optB86b-vdW predicts that ZrW2O8 (P213) has a calculated minimum direct band gap of 3.72 eV. As measured, it has a band gap of 4.0 eV.